DFT results

We ran GGA-PBE on magnesium zinc oxide (MgZnO₂) (P6̄m2, hexagonal) and found that its calculated direct gap E_g,dir is 1.904 eV. Experimentally, MgZnO2 (alloy, P63mc) has a band gap of 4.5 eV (film).